DFT results

Q: What does DFT (r2SCAN) give for alpha-zirconium monosilicide ((001) plane strained biaxially by +1.5%)?
A: The V/N is 18.1 Å3/atom.
Measurements on unstrained ZrSi (Pnma) find a volume of 17.41 Å³/atom (diffraction).